{"compound": "LiMg2Cd", "space_group": "Fm-3m", "method": "r²SCAN", "cell volume per atom [Å³ per atom]": 19.8}
{"compound": "LaHg4In4Pb8", "space_group": "I4/m", "method": "r²SCAN", "cell volume per atom [Å³ per atom]": 28.7}
{"compound": "Li2PdSiO4", "space_group": "P4/nmm", "method": "r²SCAN", "cell volume per atom [Å³ per atom]": 11.5}
{"compound": "Lu(SeO3)F", "space_group": "P21/m", "method": "r2SCAN+rVV10", "cell volume per atom [Å³ per atom]": 15.7}
{"compound": "Sb2O2(SO4)", "space_group": "C2", "method": "r2SCAN+D4", "cell volume per atom [Å³ per atom]": 15.4}
{"compound": "orthorhombic NaBF4", "observed": "volume = 12.11 Å³/atom (diffraction)", "method": "r²SCAN", "cell volume per atom [Å³ per atom]": 11.6}
{"compound": "Li5CuN2", "space_group": "P6/mmm", "method": "r²SCAN", "cell volume per atom [Å³ per atom]": 10.8}
{"compound": "TlNbOF4", "space_group": "Pbcm", "method": "r2SCAN+rVV10", "cell volume per atom [Å³ per atom]": 15.7}
{"compound": "ErTl", "space_group": "Pm-3m", "observed": "volume = 25.41 Å³/atom (diffraction)", "method": "r²SCAN", "cell volume per atom [Å³ per atom]": 26.1}
{"compound": "Li2PtSb", "space_group": "F-43m", "method": "r²SCAN", "cell volume per atom [Å³ per atom]": 15.7}
{"compound": "Na2Ti2As2H", "space_group": "I4/mmm", "method": "r2SCAN+rVV10", "cell volume per atom [Å³ per atom]": 17.3}
{"compound": "Zr4C3H", "space_group": "R-3m", "method": "r²SCAN", "cell volume per atom [Å³ per atom]": 13.0}
{"compound": "Ti(N3)Cl3", "space_group": "P-1", "method": "r2SCAN+D4", "cell volume per atom [Å³ per atom]": 20.4}
{"compound": "K2In2Al3F13", "space_group": "C2/m", "method": "r2SCAN+rVV10", "cell volume per atom [Å³ per atom]": 14.4}
{"compound": "RbAlF4", "space_group": "P4/mmm", "observed": "volume = 14.07 Å³/atom (diffraction)", "method": "r²SCAN", "cell volume per atom [Å³ per atom]": 14.1}
{"compound": "ordered In0.5Ga0.5S", "space_group": "R3m", "method": "r2SCAN+rVV10", "cell volume per atom [Å³ per atom]": 23.9}
{"compound": "NaAlH4", "space_group": "P-6", "observed": "NaAlH4 (I41/a): volume = 11.92 Å³/atom (diffraction)", "method": "r²SCAN", "cell volume per atom [Å³ per atom]": 13.6}
{"compound": "ordered SrSn0.25Si0.75", "space_group": "Pmm2", "method": "r²SCAN", "cell volume per atom [Å³ per atom]": 29.5}
{"compound": "Sr2SnO4", "space_group": "Cmce", "method": "r²SCAN", "cell volume per atom [Å³ per atom]": 14.9}
{"compound": "ordered MgIn0.5Ga0.5", "space_group": "P4/mmm", "method": "r²SCAN", "cell volume per atom [Å³ per atom]": 20.6}
{"compound": "Rh3Sb", "space_group": "Pm-3m", "method": "r²SCAN", "cell volume per atom [Å³ per atom]": 15.1}
{"compound": "NaTlIn2Se4", "space_group": "I422", "method": "r2SCAN+rVV10", "cell volume per atom [Å³ per atom]": 26.5}
{"compound": "In2SeS", "space_group": "R3m", "method": "r2SCAN+rVV10", "cell volume per atom [Å³ per atom]": 27.8}
{"compound": "ZnO", "space_group": "P42/mnm", "observed": "ZnO (P63mc): volume = 11.80 Å³/atom (diffraction)", "method": "r²SCAN", "cell volume per atom [Å³ per atom]": 12.3}